Calculated properties

r2SCAN gives hcp Hf (space group P63/mmc) a mean atomic volume of 22.2 Å^3/atom. As measured, it has a volume of 22.35 Å³/atom (diffraction).